{"compound": "monoclinic WO2", "space_group": "P21/c", "experiment": "volume = 11.09 Å³/atom (diffraction)", "method": "rVV10", "atomic volume [A^3/atom]": 12}
{"compound": "hcp hafnium", "experiment": "volume = 22.38 Å³/atom (diffraction)", "method": "BLYP", "atomic volume [A^3/atom]": 23}
{"compound": "pyrite-type osmium diselenide", "experiment": "volume = 17.52 Å³/atom (diffraction)", "method": "revPBE+D3", "atomic volume [A^3/atom]": 17}
{"compound": "rock salt strontium oxide", "experiment": "volume = 17.01 Å³/atom (diffraction)", "method": "B3LYP", "atomic volume [A^3/atom]": 18}